DFT results

Calculations on beta-tin with PBE yield a volume of 28.2 Å³ per atom. In experiments on Sn (I41/amd), the volume is 27.06 Å³/atom (298 K, diffraction).

Calculations on trigonal ordered Ga$_{0.5}$In$_{0.5}$As$_{0.5}$Sb$_{0.5}$ [P3m1] with PBEsol yield a volume of 28.4 Å³ per atom.

Calculations on orthorhombic Sr$_4$FeNbO$_8$ [Cmmm] with PBE+U yield a volume of 14.6 Å³ per atom.

With r2SCAN, we obtain for tetragonal BaSr$_2$Sn$_3$O$_9$ [P4/mmm] (+2.4% uniaxial strain along [110]) a volume of 13.9 Å³ per atom.

With PBE+D3(BJ), we obtain for trigonal GeSSe [P3m1] (+2% uniaxial strain along [11-20]) a volume of 20.9 Å³ per atom.

With PBE, we obtain for hexagonal titanium monoxide [P$\bar{6}$m2] a volume of 9.8 Å³ per atom. Measurements on TiO (Fm-3m) find a volume of 9.11 Å³/atom (diffraction).

With GFN1-xTB (tight binding), we obtain for tetragonal SnSi$_2$ [I$\bar{4}$m2] (-0.8% biaxial strain in the (110) plane) a volume of 25.0 Å³ per atom.

With SevenNet-l3i5 (machine-learned potential), we obtain for baddeleyite (zirconia) (+0.75% biaxial strain in the (001) plane) a volume of 12.3 Å³ per atom. Measurements on unstrained ZrO2 (P21/c) find a volume of 11.74 Å³/atom (diffraction).